Within DFT (LDA), NiAs-type CrTe ([11-20]–[0001] shear strain: +2.25%) is found to have a net moment of 1.67 μB/atom. Experimentally, unstrained CrTe (NiAs-type hexagonal, P63/mmc) has a saturation moment per atom of 1.15 μB (2 K, vibrating sample magnetometry).